Calculated properties

Within SOGGA, HfZrTi2Te6 (Pm) is found to have a calculated band-gap energy of 0.00 eV.
Within r2SCAN meta-GGA, the (11-20) surface of Sr3Ni3Ga4 (R3m) (20.5 Å film) is found to have a calculated band-gap energy of 0.00 eV.
Measurements on ZnSnO3 (R3c) find a band gap of 3.4 eV. LiNbO3-type zinc metastannate was studied in DD-RSH-CAM, where its calculated band-gap energy equals 4.19 eV.
Within HSE06 hybrid DFT, PtNi5Al6 (Cmmm) is found to have a calculated band-gap energy of 0.00 eV.
In the lab, Cd0.6Zn0.4Se (alloy, hexagonal wurtzite, P63mc) shows a band gap of 2.2 eV (film, 300 K, optical transmission). Cd3Zn2Se5 (Cm) was studied in HISS, where its calculated band-gap energy equals 2.15 eV.
ScLa<sub>2</sub> (R32) was studied in HSE06 hybrid DFT, where its calculated band-gap energy equals 0.00 eV.
Within DFT-LDA, the (1 1 0) surface plane of MoPAs (C2/m) (d<sub>slab</sub> = 11.8 Å) is found to have a calculated band-gap energy of 0.00 eV.
The (1 0 0) surface plane of LiNa<sub>2</sub>PSe<sub>4</sub> (I-4) (d<sub>slab</sub> = 10.7 Å) was studied in r2SCAN+D3(BJ), where its calculated band-gap energy equals 2.01 eV.